Computed values

PET-OMat-S (machine-learned potential) gives tetragonal K2AgFeH6 [P4/mmm] a Hill-averaged shear modulus G_H of 25.51 GPa, a modulus of elasticity (Hill average) of 61.01 GPa, a c11 of 89.89 GPa, a c12 of 21.55 GPa, a c13 of 17.20 GPa and a c33 of 37.09 GPa. SCAN gives a sheet of WHfTe4 (+1.5% biaxial strain in its plane) a calculated energy gap of 0.00 eV. MACE-MPA-0 (machine-learned potential) predicts that hexagonal Ru5Pt3 [P-6m2] (+2% biaxial strain in the (0001) plane) has a cell volume per atom of 14.9 A^3/atom. DFT-r2SCAN gives HfTi3Si4 [Pmmm] a near-Fermi-level density of states (DOS, window half-width ≈ 0.2 eV) of 0.487 states/eV per atom. PET-OMat-S (machine-learned potential) predicts that CdZnO2 [R3m] (+2% uniaxial strain along [0001]) (remark: without LO-TO splitting) has an ω_max(Γ) of 509 cm-1. DFT-r2SCAN gives cubic PbMoO3 a cell volume per atom of 12.8 A^3/atom. DFT-PBE gives orthorhombic WRuIrCo [Pmmm] (-1.5% uniaxial strain along [100]) a near-Fermi-level density of states (DOS, window half-width ≈ 0.2 eV) of 0.512 states/eV per atom and a mean magnitude of the group velocity on the Fermi surface of 4.744 10⁵ m/s. DFT-r2SCAN predicts that rhombohedral ZnGaPS [R3m] (-1.5% biaxial strain in the (0001) plane) has a strain energy of 5.711 meV atom⁻¹ and an average in-plane stress (tensile positive) of -2.951 GPa. DFT-PBEsol gives orthorhombic Ga2B3P5 [Imm2] (+2.4% uniaxial strain along [001], other dimensions held) a strain energy of 6.178 meV atom⁻¹ and a uniaxial stress σ (positive in tension) of 5.601 GPa. DFT-PBE gives orthorhombic ordered Mg0.25Zn0.75S [Pmm2] an E_form of -0.95 eV atom⁻¹. PET-OMAD-S (machine-learned potential) gives GeSi7 [Pm] a bulk modulus K of 83 GPa. DFT-PBE predicts that orthorhombic Ti3CN2 [Immm] (-2.4% biaxial strain in the (001) plane) has a near-Fermi-level density of states (DOS, window half-width ≈ 0.2 eV) of 0.346 states/eV per atom, a strain energy of 22.17 meV atom⁻¹ and an average in-plane stress (tensile positive) of -15.59 GPa. LAK gives trigonal Nb5MoC3N3 [P3m1] a near-Fermi-level density of states (DOS, window half-width ≈ 0.4 eV) of 0.407 states/eV per atom. DFT (LDA) predicts that Mg2Hg6SeSTe6 [R3m] (remark: doubtful: it includes the strain energy of another functional's geometry) has an E_form of -0.33 eV atom⁻¹. DFT-PBE predicts that WMoGeSi3 [Amm2] (+3% uniaxial strain along [100], other dimensions held) has an average nearest-neighbor distance of 2.621 Å, a distance from molybdenum to the closest atom in its first coordination shell of 2.649 Å and a maximum distance from Mo to its first-shell neighbors of 2.703 Å. WC predicts that rhombohedral IrCu5 [R-3m] (at 1.5 GPa) has a near-Fermi-level density of states (DOS, window half-width ≈ 0.2 eV) of 0.625 states/eV per atom. DFT-PBE predicts that trigonal NbAlN2 [P-3m1] (-2.4% biaxial strain in the (0001) plane) (remark: doubtful) has a mean magnitude of the group velocity on the Fermi surface of 4.503 10⁵ m/s. DFT-PBE gives SmMnB4 [Pbam] a cell volume per atom of 10.0 A^3/atom. Experiment gives it a volume of 10.02 Å³/atom (diffraction). DFT-PBE predicts that orthorhombic CuCo2Ge2 [Pmma] has a net magnetic moment μ of 0.13 μ_B/atom. DFT-r2SCAN gives trigonal magnesium germanium nitride [P3m1] (+3% biaxial strain in the (0001) plane, other dimensions held) a calculated energy gap of 0.24 eV. Experiment gives MgGeN2 (Pna21) a band gap of 4.28 eV (film, optical transmittance). PET-MAD-S 1.6 (machine-learned potential) predicts that Cd2Bi2O7 [C2/m] (remark: without LO-TO splitting) has an ω_max(Γ) of 720 cm-1. GFN1-xTB (tight binding) predicts that monoclinic ordered Sn0.5Si0.5C4 [Cm] has a lowest zone-center optical phonon frequency (negative if imaginary) of 160.3 cm-1. LAK predicts that orthorhombic ZnGaAlO4 [Imma] (remark: doubtful: it includes the strain energy of another functional's geometry) has an E_form of -2.53 eV atom⁻¹. PET-OMat-S (machine-learned potential) predicts that rhombohedral MnTi2PbO6 [R3] has a bulk modulus K of 115 GPa. DFT (LDA) gives cubic Ba2LaSbS6 [Fm-3m] a calculated energy gap of 0.23 eV. revPBE gives tetragonal W2CoAl5 [P4/mmm] a near-Fermi-level density of states (DOS, window half-width ≈ 0.2 eV) of 0.404 states/eV per atom, a spin polarization around the Fermi energy of -59.38 % and a maximum local spin moment of 1.318 Bohr magnetons. PET-OMAD-S (machine-learned potential) gives CsSnCl2Br perovskite [P4/mmm] (+1% biaxial strain in the (001) plane) a cell volume per atom of 35.6 A^3/atom. PBE+D3(BJ) gives hexagonal Ga2NP [P-6m2] a ρ_calc of 3.940 g/cc, an average nearest-neighbor distance of 2.091 Å, a unit-cell parameter a of 3.622 Å and an average Ga-site bond length (3 nearest neighbors) of 2.091 Å. DFT-r2SCAN predicts that tetragonal WReO6 [P4/mmm] (-1.2% biaxial strain in the (001) plane) has a near-Fermi-level density of states (DOS, window half-width ≈ 0.2 eV) of 0.163 states/eV per atom. DFT-PBE predicts that an atomically thin sheet of boron nitride has a CBM depth below vacuum of 1.18 eV. DFT-PBE gives tetragonal RuCoSi4 [P4/mmm] a cell volume per atom of 13.9 A^3/atom. DFT-PBEsol gives chalcopyrite cadmium silicon arsenide (remark: without LO-TO splitting) an ω_max(Γ) of 381 cm-1.